First-principles data

At the LDA level, K$_3$Ta$_2$NbO$_9$ (P-3m1) (remark: doubtful: it includes the strain energy of another functional's geometry) shows a formation energy of -2.98 eV per atom.
At the r2SCAN level, Ti3V2Si3 (P63/mcm) (+3% biaxial strain in the (10-10) plane) shows a volume of 14.9 Å³ per atom.
At the PBE+U level, BaTi$_2$V$_2$O$_9$ (Pmmn) shows a formation energy of -3.05 eV per atom.
According to WC, ordered Cd$_{0.5}$Hg$_{0.5}$Se (P-4m2) (remark: without LO-TO splitting) has a highest zone-center phonon of 188 cm⁻¹.
At the PET-OMat-S (machine-learned potential) level, orthorhombic platinum monosilicide shows a volume of 15.3 Å³ per atom. Experimentally, it has a volume of 14.95 Å³/atom (diffraction).
At the PET-OMAD-S+D3(BJ) (machine-learned potential) level, ordered MoSe$_{1.5}$Te$_{0.5}$ (P3m1) (-3% biaxial strain in the (0001) plane) shows an energy relative to the unstrained cell of 24.18 meV/atom and a mean in-plane stress, positive in tension of -6.970 GPa.
According to PBE+D3(BJ), wurtzite magnesium monoxide (P6$_3$mc) (-0.8% uniaxial strain along [1-100]) has a volume of 12.2 Å³ per atom. As measured, unstrained MgO (Fm-3m) has a volume of 9.33 Å³/atom (298 K, diffraction).
At the PET-MAD-S 1.6 (machine-learned potential) level, rock-salt hafnium(IV) carbide (-2% uniaxial strain along [001]) shows a volume of 12.3 Å³ per atom.
At the rVV10 level, GeBiSb$_3$Te$_7$ (P3m1) shows a calculated band gap of 0.20 eV.
According to HSE06@PBE, CdIn$_2$Se$_4$ (cadmium indium selenide) (I-42m) (-2.4% biaxial strain in the (001) plane) has a calculated smallest direct gap of 1.494 eV. In the lab, unstrained CdIn2Se4 (P-42m) shows a smallest direct gap of 1.72 eV (photocurrent spectral response in a photoelectrochemical cell).
According to PBEsol, Mg$_2$ZnO$_3$ (P-3m1) (+2% biaxial strain in the (0001) plane) has a lattice constant a of 3.547 Å, a lattice constant c of 12.57 Å, a density of 3.929 g/cm³, a mean distance to the nearest neighbour of 2.048 Å, a shortest distance from O to its first shell of neighbours of 2.048 Å and a longest distance from O to its first shell of neighbours of 2.124 Å.
At the revPBE+D3(BJ) level, wurtzite mercury(II) selenide (P6$_3$mc) shows a volume of 29.4 Å³ per atom. When HgSe (F-43m) is measured, the volume is 28.15 Å³/atom (diffraction).
At the r2SCAN level, ordered LuGa$_{0.5}$Al$_{0.5}$O$_3$ (R3) shows a bulk modulus of 164 GPa.
According to MACE-MPA-0 (machine-learned potential), Mn$_2$Cu$_3$ (C2/m) (+2% biaxial strain in the (001) plane) has an energy relative to the unstrained cell of 3.581 meV/atom and a mean in-plane stress, positive in tension of 1.962 GPa.
At the PBEsol level, a two-dimensional crystal of NbSeTe (+1% biaxial strain in its plane) shows a work function of 5.15 eV.
At the PBEsol level, hexagonal tantalum diboride (on the lattice of MoB2) shows a bulk modulus of 384 GPa. Measurements on TaB2 (AlB2-type hexagonal, P6/mmm) find a bulk modulus of 336.3 GPa (powder, equation of state from high-pressure X-ray diffraction).
At the AM05 level, Na$_6$CS (P-6m2) shows a calculated band gap of 0.00 eV.
At the PBE+U level, Mn2ZrTiO6 (R3) (+1.5% uniaxial strain along [1-100], other dimensions held) shows a magnetic moment of 0.00 μB per atom.
According to PET-OMat-S (machine-learned potential), InGa$_4$N$_2$Sb$_3$ (R3m) (remark: without LO-TO splitting) has a highest zone-center phonon of 539 cm⁻¹.
At the PBE level, VAu$_4$ (I4/m) shows a volume of 17.2 Å³ per atom.
At the PET-OMat-S (machine-learned potential) level, Hg3Zn5Te8 (P3m1) shows a volume of 32.2 Å³ per atom.
At the r2SCAN level, Hf$_2$WTi$_2$N$_5$ (Imm2) shows a calculated band gap of 0.00 eV.
At the WC level, CaCu$_3$Zn$_2$ (Cmmm) (-3% biaxial strain in the (010) plane, other dimensions held) shows a density of states within about 0.2 eV of the Fermi level of 0.421 states/eV per atom, an energy relative to the unstrained cell of 22.86 meV/atom and a mean in-plane stress, positive in tension of -8.333 GPa.
According to PW91, rock-salt yttrium monoselenide (Fm-3m) has a density of states within about 0.2 eV of the Fermi level of 0.521 states/eV per atom and a mean Fermi velocity of 8.112 10⁵ m/s.
According to PBE, ordered Si$_{0.125}$Ge$_{0.875}$ (Pmm2) (+2% biaxial strain in the (100) plane) has a longest distance from Ge to its first shell of neighbours of 2.537 Å and a strain normal to the (100) plane of -1.005 %.
At the PBE level, Sr$_2$MgB$_2$O$_6$ (C2/m) (-1.5% biaxial strain in the (010) plane) shows a longest distance from O to its first shell of neighbours of 1.397 Å and a strain normal to the (010) plane of 0.674 %.
At the PBEsol+D3(BJ)+SOC level, ordered Cd$_{0.5}$Zn$_{0.5}$Se (P3m1) (+1.5% uniaxial strain along [0001]) shows an electron effective mass of 0.06 electron masses.
According to GFN1-xTB (tight binding), hexagonal close-packed iridium (remark: without LO-TO splitting) has a highest zone-center phonon of 108 cm⁻¹.
According to PBEsol, beta-Si3N4 (P63/m) has a density of 3.177 g/cm³, a mean distance to the nearest neighbour of 1.737 Å, a lattice constant a of 7.627 Å, a lattice constant c of 2.911 Å and a mean distance from the Si site to its 4 nearest neighbours of 1.739 Å. Experiment gives it a density of 3.19 g/cm³ (β, hexagonal, theoretical density) and a = 7.608, c = 2.911 Å (β).
At the PBEsol level, ScNbO4 (Cmmm) shows a volume of 12.0 Å³ per atom.
At the r2SCAN level, CsCl-type CoFe shows a magnetic moment of 2.42 μB per atom. When it is measured, the saturation moment per atom is 2.5 μB (ordered CsCl type, 298 K, atomically ordered, approximate value).
At the PBE level, CuAlCl$_4$ (cuprous tetrachloroaluminate) (P-42c) (remark: without LO-TO splitting) shows a highest zone-center phonon of 486 cm⁻¹.